Simulation summary

| Crystal | Space group | Case | expt. | Method | Remark | Result |
|---|---|---|---|---|---|---|
| t-O2Zr | - | - | O2Zr (tetragonal, P42/nmc): smallest direct gap 5.87 eV (film, nanostructure, 5 nm layers in Al2O3 nanolaminate, Al2O3 absorption subtracted, optical transmission and reflection) | HSE06@PBE | - | calculated minimum vertical band gap 6.191 eV |
| A15 AlMo3 | Pm-3n | neutral point defect V_Mo, 32-atom cell | - | DFT (PBE) | - | D(E) averaged from about 0.4 eV below to about 0.4 eV above E_F 0.580 states/eV per atom |
| monoclinic ordered Hf0.5Ti0.5VO4 | Pm | - | - | LAK | - | D(E) averaged from about 0.4 eV below to about 0.4 eV above E_F 0.106 states/eV per atom; spin polarization near the Fermi level 99.68 %; largest single-site spin moment (m_max) 1.063 μB |
| Nb2SC | Imm2 | - | - | BLYP | - | D(E) averaged from about 0.2 eV below to about 0.2 eV above E_F 0.256 states/eV per atom; average electron speed at the Fermi level 2.953 10⁵ m/s |
| (100)-oriented orthorhombic NiPdSi2 surface | Pmn21 | 10.2 Å film | - | r2SCAN meta-GGA | - | γ_surf 1.6 J/m² |
| hexagonal NbS4W | P-6m2 | point defect P_S (next to 3 W), 25% P | - | DFT-LDA | - | D(E) averaged from about 0.4 eV below to about 0.4 eV above E_F 0.174 states/eV per atom |
| trigonal ordered In0.5Ga0.5S0.25Se0.75 | P3m1 | neutral point defect V_In (site 2 of 2), 32-atom cell | - | PBE+D3(BJ) | doubtful: the moment doesn't fit the electron count, so bands are partly filled on this k-mesh | total magnetization of the cell 0.556 μB; largest single-site spin moment (m_max) 0.025 μB |
| rock-salt AgCl | - | neutral point defect Ag_i, 32-atom cell, Ag-rich | - | r2SCAN meta-GGA | doubtful: it includes the strain energy of another functional's geometry | energy of formation 1.7 eV |
| (11-20)-oriented trigonal FeNiTe2 surface | P-3m1 | 5.8 Å film | - | PBE+rVV10L | doubtful | work function 4.6 eV |
| MoSSe | - | neutral S vacancy in a sheet, 36-atom cell | - | GFN1-xTB (tight binding) | - | calculated largest E_g near the Fermi energy 0.867 eV; calculated highest occupied to lowest unoccupied eigenvalue gap 0.867 eV |
| (100)-oriented alpha-PbO2-type O2Sn surface | - | 7.2 Å film | O2Sn (Pbcn): band gap 3.79 eV (film, (100) face, optical transmittance) | HSE06@PBE | - | calculated minimum vertical band gap 2.789 eV |
| Ga2NAs | R3m | - | - | PET-MAD-S 1.6 (machine-learned potential) | - | average volume per atom 17 A^3/atom |